SnMgO2 (P4mm)
functional: rev-vdW-DF2
formation energy per atom: -1.9 eV/atom

zinc germanium nitride (No. 160), at 12 GPa
functional: PBEsol
lowest ω_opt(Γ) (< 0 if imaginary): 110.7 cm^-1

HfMoN₂ (No. 164), +2% biaxial strain in the (11-20) plane
functional: PBE
unit-cell parameter a: 2.997 Å
unit-cell edge length c: 5.911 Å
crystallographic density D_x: 11.11 g/cc
average nearest-neighbor distance: 2.250 Å
min. Hf–1NN distance: 2.286 Å
largest Hf–ligand distance in the first coordination shell: 2.294 Å

Ca₃Ga₈ (No. 71), +2% biaxial strain in the (001) plane
functional: PBEsol
cell volume per atom: 21 A^3/atom

CdHgZn2S4 (Cm)
functional: AM05
lowest ω_opt(Γ) (< 0 if imaginary): 25.13 cm^-1

NbTiS4 (P-6m2), +3.38% shear strain between [11-20] and [1-100]
functional: LDA
density of electronic states g(E) within roughly 0.2 eV on either side of the Fermi level: 0.563 states/eV per atom
E_strain: 3.978 meV/atom
tangential stress: 2.069 GPa

stannic oxide (No. 137)
functional: revPBE
cell volume per atom: 12 A^3/atom
lab value: SnO2 (P42/mnm): volume 11.92 Å³/atom (diffraction)

Ge9Si (I-4m2)
functional: r2SCAN
hole effective mass m_h* harmonically averaged over directions: 0.077 m0

ordered Hf₀.₅Zr₀.₅O₂ (No. 14)
functional: PBE
ΔE (vs. Pban phase): -11.93 meV/atom

AsSbSeTe₂, two-dimensional crystal
functional: HSE06
remark: doubtful
ionisation energy: 4.9 eV

Sr₃Cr₂Ge₂ (No. 57)
functional: PBE
formation energy per atom: 0.0 eV/atom

wurtzite InSb (P63mc)
functional: PBEsol
cell volume per atom: 34 A^3/atom
lab value: InSb (F-43m): volume 33.98 Å³/atom (diffraction)

Ba₂HfO₄ (No. 139), -1% uniaxial strain along [001]
functional: PBEsol
mean lateral strain ε_lat: 0.235 %

NaLaZr2O6 (Pmma)
functional: LAK
CBM effective mass: 0.79 m0

ReMoTe₄, two-dimensional crystal
functional: PBE
formation energy per atom: -0.1 eV/atom

MgZnSc4O8 (F-43m)
functional: rigid-ion Morse (force field)
cell volume per atom: 12 A^3/atom